Calculated properties

At the r²SCAN+rVV10 level, TaIr (Cmcm) shows an electronic DOS in a window of about ±0.2 eV centered on the Fermi energy of 0.535 states/eV per atom and an average electron speed at the Fermi level of 4.161 10⁵ m/s. According to DFT (LDA), Zr2TiS2Se4 (P3m1) (remark: doubtful: the gap is so narrow that the bands may be crossed or inverted) has a calculated minimum direct band gap of 0.124 eV. According to DFT-PBEsol, Mg3BN3 (P4/mmm) (+1.2% uniaxial strain along [001]) (remark: doubtful) has a c-axis lattice thermal conductivity at 300 K of 11.04 W/(m K). According to hybrid DFT (HSE06), Ta3Cr2 (I4/mmm) has a calculated band gap of 0.00 eV. According to hybrid DFT (HSE06), TiMo (I4/mmm) has a calculated band gap of 0.00 eV. According to hybrid DFT (HSE06), Mg2AgInSe4 (I-42m) has a lowest optical-branch frequency at the BZ center (negative for an imaginary mode) of 49.35 cm^-1. At the DFT (LDA) level, Ni3Ge (P6_3/mmc) (uniaxial strain ∥ [1-100]: +2.4%) shows a mean atomic volume of 10.7 Å^3/atom. At the MACE-MPA-0 (machine-learned potential) level, MgSc2Pd3 (P4/mmm) shows a lowest optical-branch frequency at the BZ center (negative for an imaginary mode) of 77.19 cm^-1. According to DFT-PBEsol, ordered MgSe0.5Te0.5 (P3m1) (+6.75% [0001]/[1-100] shear strain) (remark: without LO-TO splitting) has a maximum zone-center phonon frequency (no LO-TO splitting) of 292 cm^-1. According to DFT (r2SCAN), MgCd7Te8 (P3m1) has a formation energy of -0.62 eV/atom. At the HLE16 level, BaCd2O3 (P-3m1) shows a calculated minimum direct band gap of 2.247 eV. According to B1WC, BeCd4S5 (I-4m2) has a calculated minimum direct band gap of 2.290 eV. At the SCAN+rVV10 level, NiAuSn (I4/mmm) (uniaxial strain ∥ [100]: -0.75%) shows an electronic DOS in a window of about ±0.2 eV centered on the Fermi energy of 0.657 states/eV per atom. According to r²SCAN+D3(BJ), Sc2S3 (R-3) (at 0.5 GPa) has a lowest optical-branch frequency at the BZ center (negative for an imaginary mode) of 131.5 cm^-1, a mean clamped-ion dielectric constant of 7.091, a polarization-averaged long-wavelength refractive index of 2.663 and an extraordinary minus ordinary refractive index of -0.120. At the DFT-PBEsol level, Mg6HgO7 (Immm) shows a reciprocal of the direction-averaged inverse hole effective mass of 2.357 m0, a shear modulus (VRH average) of 83.96 GPa, an E_Hill of 213.0 GPa, a VRH Poisson's ratio of 0.268 and an isotropic aggregate VP of 7.048 km s⁻¹. At the r²SCAN+D3(BJ) level, AgNCO (Cmcm) (+0.8% biaxial strain in the (010) plane) shows a lattice parameter a of 3.722 Å, a unit-cell edge length b of 10.87 Å, a c lattice constant of 5.872 Å, a mass density of 4.193 g/cm^3, a mean NN distance of 1.433 Å and a shortest bond length from N to its first coordination sphere of 1.176 Å. Measurements on AgNCO (Cmcm) find a = 3.88, b = 10.752, c = 5.804 Å (crystal structure redetermination, on the paper's own axes). Measurements on unstrained AgNCO (orthorhombic, Cmcm) find a density of 4.107 g/cm³ (single crystal, X-ray density, X-ray diffraction). According to hybrid DFT (HSE06), In4GeP2S (I-42m) has an effective mass of electrons of 0.07 m0. At the DFT (LDA) level, La2RhAu (R3m) shows a calculated band gap of 0.00 eV. According to r²SCAN-L, Mg3HgS4 (Cmmm) (remark: doubtful) has a reciprocal of the direction-averaged inverse hole effective mass of 0.515 m0. At the MACE-MPA-0 (machine-learned potential) level, ordered Sr3Sn0.5Si0.5O (Fm-3m) shows a formation energy of -1.46 eV/atom. At the DFT (r2SCAN) level, Ba3Lu4O9 (R3) (-1.2% biaxial strain in the (10-10) plane) shows a c lattice constant of 24.57 Å, a mass density of 8.198 g/cm^3, a mean NN distance of 2.256 Å, a shortest bond length from O to its first coordination sphere of 2.147 Å, a distance from O to its farthest first-shell neighbor of 2.355 Å and a (10-10) out-of-plane strain of 0.882 %. Measurements on unstrained Ba3Lu4O9 (R3) find a = 6.03, c = 24.753 Å (diffraction). According to DFT (LDA), CdZn5S3Te3 (P3m1) (keeping the MgZn5S3Te3 lattice) has a calculated band gap of 0.00 eV. At the DFT-PBEsol level, PtCuAl (Ama2) shows a mean atomic volume of 13.4 Å^3/atom. According to DFT (r2SCAN), V5Ni (Cmmm) has an electronic DOS in a window of about ±0.2 eV centered on the Fermi energy of 1.083 states/eV per atom. According to DFT-PBEsol, La2CrMoO8 (C2) (uniaxial strain ∥ [001]: +3%) (remark: without LO-TO splitting) has a maximum zone-center phonon frequency (no LO-TO splitting) of 835 cm^-1. At the DFT (r2SCAN) level, BeCdZn2Te4 (R3m) (remark: without LO-TO splitting) shows a maximum zone-center phonon frequency (no LO-TO splitting) of 465 cm^-1. According to rVV10, Hf2ZrTaSe2Te6 (P1) has a formation energy of -0.75 eV/atom. According to DFT (r2SCAN), Ru5Pt (P-6m2) has a resistivity ρ at 300 K of 11.0 uOhm cm. According to DFT (r2SCAN), In3N2P (P3m1) (uniaxial strain ∥ [11-20]: +1%) has a lowest optical-branch frequency at the BZ center (negative for an imaginary mode) of 36.53 cm^-1. According to SG4, rubidium hexafluorotantalate(V) (Fm-3m) (uniaxial strain ∥ [001]: -1%) (remark: without LO-TO splitting) has a maximum zone-center phonon frequency (no LO-TO splitting) of 683 cm^-1. At the optB86b-vdW+U level, RbCrTe2 (R3m) shows a largest local spin magnetic moment μ_spin of 3.570 μB. According to hybrid DFT (HSE06), SrSiN2 (Cmce) has a calculated minimum direct band gap of 3.939 eV. As measured, SrSiN2 (P21/c) has an optical gap of 4.2 eV (roughly, at an unstated temperature).